First-principles data

MACE-MPA-0 (machine-learned potential) run on SrPbHfRuO6 (Pmmm) (remark: doubtful: the cell and its end members may not have kept one structure) finished: ΔE_mix vs. P4/mmm Sr2HfRuO6 and P4/mmm Pb2HfRuO6 = 1.387 meV/atom
GFN1-xTB (tight binding) run on C3 Si7 (#44) (remark: doubtful: it relaxed to a cell whose proportions differ from the given one's by over 8%) finished: maximum phonon frequency at Γ (simulation cell) = 709.0 1/cm
DFT-PBEsol run on C1 Cr2 N1 Nb2 (#99), Ta-for-Nb substitution (next to 4 C and 1 N), 1-in-8 replacement finished: energy of substitution = -0.1 eV
DFT-PBE run on ordered HfSn0.5Ge0.5O4 (#71) finished: CBM effective mass = 0.32 m0
DFT-PBE run on C1 Hf2 N2 Ti1 (#44), (010) face, slab thickness = 11.3 Å finished: surface energy γ = 1.5 J m⁻²
Stillinger-Weber (force field) run on ordered CdSe0.5S0.25Te0.25 (#6) finished: volume = 28 Å3/atom
PET-OMAD-S (machine-learned potential) run on C1 Ge2 Pb2 Sn1 (#5) finished: ΔE_mix vs. I-4m2 Sn3CGe2 and I-4m2 Pb3CGe2 = -6.378 meV/atom
DFT-HSE06 run on nickel orthosilicate spinel finished: calculated largest gap near E_F = 4.561 eV, calculated energy gap between occupied and unoccupied states = 4.561 eV, maximum site-projected spin moment = 1.708 μ_B [lab value: Ni2SiO4 (Pnma): ordered moment 2.08 μB (for Ni, 2 K, neutron powder diffraction)]
DFT-HSE06 run on ordered AlSe0.5S0.5, neutral vacant Se site in a sheet, supercell of 36 atoms finished: calculated largest gap near E_F = 2.066 eV, calculated energy gap between occupied and unoccupied states = 2.066 eV
MACE-MPA-0 (machine-learned potential) run on MgCd4ZnSeS5 (Pm) finished: shear modulus (VRH average) = 16.88 GPa, Hill-averaged Young's modulus = 45.63 GPa, maximum phonon frequency at Γ (simulation cell) = 327.0 1/cm, ΔE_mix vs. Pm MgCd4ZnSe6 and Pm MgCd4ZnS6 = 10.19 meV/atom, isotropic Poisson ratio (VRH) = 0.352, v_L (polycrystal) = 4.167 km s⁻¹
RPBE run on Bi3SbS3Te3, neutral S vacancy (next to 4 Bi and 2 Sb) in a sheet, 20-atom cell (remark: doubtful) finished: valence band maximum below the vacuum level = 4.9 eV
DFT-HSE06 run on GeC (germanium carbide) (#187) finished: calculated largest gap near E_F = 1.243 eV, calculated energy gap between occupied and unoccupied states = 1.243 eV
DFT (LDA) run on ordered Hf0.5Ti0.5Si (#11), (010) face, slab thickness = 5.5 Å finished: average nearest-neighbour interatomic distance = 2.462 Å, film thickness measured between the outermost atomic centers = 3.895 Å, separation of the closest pair of atoms = 2.362 Å
DFT-PBE run on ordered CdBeS1.5Te0.5 (#156), (11-20) face, slab thickness = 3.9 Å finished: valence band maximum below the vacuum level = 6.0 eV
DFT-PBE run on TaC (I4/mmm), neutral Ta vacancy, under -1.6% of biaxial strain in the (001) plane, 32-atom cell finished: density of electronic states g(E) within roughly 0.4 eV on either side of the Fermi level = 0.308 states/eV per atom
SevenNet-0 (machine-learned potential) run on orthorhombic cesium lead bromide finished: formation energy per atom = -1.4 eV per atom
DFT-r2SCAN run on Al2 Co1 Pt1 (#26) finished: density of electronic states g(E) within roughly 0.2 eV on either side of the Fermi level = 0.549 states/eV per atom
DFT-r2SCAN run on HfSiO4 (hafnium silicate) (#69) finished: volume = 23 Å3/atom [lab value: HfSiO4 (I41/amd): volume 10.73 Å³/atom (diffraction)]
DFT (LDA) run on ordered Ga0.5Al0.5As0.5P0.5 (#26) finished: calculated band-gap energy = 1.3 eV
PET-OMat-S (machine-learned potential) run on Cr3 S1 Ti3 (#8) finished: lowest zone-center optical phonon frequency (negative if imaginary) = 42.91 1/cm
DFT-PBEsol run on As1 Ga3 N2 (#36), neutral vacant Ga site (3-fold site), supercell of 36 atoms finished: calculated largest gap near E_F = 0.604 eV, calculated energy gap between occupied and unoccupied states = 0.110 eV
DFT-PBE run on ordered Ta0.5Nb0.5As0.25P0.75 (#8) finished: shear modulus (VRH average) = 106.5 GPa, Hill-averaged Young's modulus = 269.0 GPa, isotropic Poisson ratio (VRH) = 0.263
DFT-PBEsol run on ordered Sn0.25Si0.25Ge0.5 (#160), (11-20) face, 6.2 Å thick hydrogen-passivated film finished: valence band maximum below the vacuum level = 4.7 eV
HSE06@PBE run on Al1 As3 Ga2 (#3) finished: calculated largest gap near E_F = 1.293 eV, calculated energy gap between occupied and unoccupied states = 1.293 eV
DFT-PBE run on Co1 Fe1 Mn1 Ni1 (#99), (110) face, slab thickness = 8.2 Å finished: work function Φ = 4.7 eV
DFT-PBEsol run on C2 Cr1 Mo3 N2 (#187), (11-20) face, slab thickness = 5.6 Å (remark: doubtful) finished: density of electronic states g(E) within roughly 0.2 eV on either side of the Fermi level = 0.787 states/eV per atom
PBE+D2 run on 1T-titanium diselenide (#164), nanosheet, 1 ML finished: formation energy per atom = -1.1 eV per atom
DFT-PBEsol run on Co2 Fe3 Ni1 (#123), (110) face, slab thickness = 4.0 Å finished: density of electronic states g(E) within roughly 0.2 eV on either side of the Fermi level = 0.662 states/eV per atom, electron spin polarization in an energy window around E_F = -56.85 %, maximum site-projected spin moment = 2.858 μ_B
DFT-r2SCAN run on InGa3Al2As6 (Pm) finished: ρ = 4.835 g/cm^3, average nearest-neighbour interatomic distance = 2.464 Å, cell parameter a = 7.037 Å, lattice parameter b = 4.062 Å, cell length c = 9.944 Å, lattice angle β of the conventional cell = 90.07 degrees
DFT-PBE run on Si2 Sn1 (#12), neutral interstitial Cu, supercell size: 36 atoms, chemical potential limit: Sn-rich finished: E_form = 1.3 eV
RPBE run on Mn1 Nb1, film, in (010) orientation,, slab thickness ca. 11 Å, Miller indices {110} referred to the underlying cubic lattice (remark: doubtful) finished: work function Φ = 4.2 eV
DFT-PBE run on In3AsSb2 (Cm), Te substituting for As, 1 in 5 finished: calculated energy gap between occupied and unoccupied states = 0.000 eV